Mg₅Y in P2₁/m | r2SCAN | volume: 24 Å^3/atom
PtGeS in P2₁3 | r²SCAN+rVV10 | ΔE_f: -0.7 eV/atom
NaCr₄Ru(CO)₂₀(C₂HNF₂)₃(CN)F₂ in P1 | r²SCAN+rVV10 | bulk modulus: 12 GPa
Co₃B in I4̄ | r2SCAN | volume: 9 Å^3/atom [experiment: Co3B (Pnma): volume 9.54 Å³/atom (diffraction)]
Fe₄BSb₂ in I4/mcm | r2SCAN | shear modulus G: 28 GPa | E: 76 GPa
Zr₈CuN₈S₅ in P3m1 | r2SCAN | mass per unit volume: 5.42 g/cm^3 | E_compound − E_competing phases: 19 meV/atom | cohesive energy E_c: 6.47 eV/atom | DOS at the Fermi level: 0.12 per eV per atom
Pt₂NiSc in P4/mmm | r2SCAN | mass per unit volume: 13.90 g/cm^3 | E_compound − E_competing phases: -24 meV/atom | cohesive energy E_c: 5.95 eV/atom | DOS at the Fermi level: 0.51 per eV per atom
Ni₃P in Pnma | r²SCAN+rVV10 | net spin moment: 0.0 μ_B/atom
Ti₃Zr₂Si₄ in P4₁2₁2 | r2SCAN | volume: 16 Å^3/atom
SnOs₂Ti₃O in Fd3̄m, (110) slab | r2SCAN | work function φ: 4.2 eV
PrAl3C3 in P-6m2 | r2SCAN (remark: 4f moments left out) | net spin moment: 0.0 μ_B/atom
Co₂Hf in P6₃/mmc, (112̄0) slab | r2SCAN | work function φ: 4.4 eV
Al₃₃ZnCo₁₃Ti₁₂ in P4/mmm | r2SCAN | volume: 14 Å^3/atom
Cu₂PbSiS₄ in P3₁21, neutral vacant sulfur site (Va_S) | HSE06 | formation energy of a vacancy of the most electronegative species: 2.48 eV | net magnetic moment of the vacancy supercell relative to the pristine supercell: 0.00 Bohr magnetons
LaIrC2 in P41 | r2SCAN | shear modulus G: 64 GPa | E: 171 GPa
Sn₉Te₁₀ in P4/mmm, (101) slab | r²SCAN+rVV10 (remark: perhaps lowered by a distortion) | surface energy per unit area: 0.3 J/m2
Be₃Ag₂O₄ in R3̄m | r2SCAN | volume: 10 Å^3/atom
takedaite (Ca₃B₂O₆) | r²SCAN+U ΔSCF, scaled to measurement | lowest Ce³⁺ 4f–5d absorption energy: 3.46 eV | E_em(Ce³⁺, 5d → 4f): 3.16 eV
Al₃Ru₈Ge₄Si₃ in P4mm | r2SCAN | shear modulus G: 115 GPa | E: 292 GPa
Al₂CeN₃ in Cmc2₁ | r2SCAN (remark: the magnetic order is undecided) | maximum local moment m_max: 0.92 Bohr magnetons | magnetization: 0.00 T
P3N3F6 in Pnma | r²SCAN+rVV10 | shear modulus G: 8 GPa | E: 20 GPa
MgSrSbCl in R3̄m | QSGW with the vertex | vertex-corrected QSGW band gap: 2.80 eV | minimum direct band gap from QSGW with vertex corrections: 3.16 eV
Ga₂Sc in Imma | r2SCAN | mass per unit volume: 5.77 g/cm^3 | E_compound − E_competing phases: -17 meV/atom | cohesive energy E_c: 3.86 eV/atom | DOS at the Fermi level: 0.51 per eV per atom
BiPbPt₂ in P6̄m2 | r²SCAN+rVV10 | net spin moment: 0.0 μ_B/atom
Ta2Ga2C in P63/mmc, (0001) surface | r²SCAN+rVV10 | surface energy per unit area: 1.9 J/m2
CsSc2S3 in P-3m1 | r2SCAN | ΔE_f: -2.0 eV/atom
AgLaBaTe₃ in Cmcm | r²SCAN+rVV10 | net spin moment: 0.0 μ_B/atom
Zr₂₁Sc₁₅B₄C₃₆ in Cm, (001) slab | r2SCAN | surface energy per unit area: 1.5 J/m2
Os₃CoSi₄ in R3, (101̄1) slab | r2SCAN | surface energy per unit area: 2.0 J/m2
PtP2O6 in C2/c | r2SCAN | net spin moment: 0.0 μ_B/atom
Sn₂Hf₃O₈ in P2₁/c | HSE06 | computed band-gap energy: 3.0 eV
Ga₁₂BaO₁₉ in P6₃mc, (101̄2) slab | r2SCAN (remark: may be polar) | surface energy per unit area: 1.8 J/m2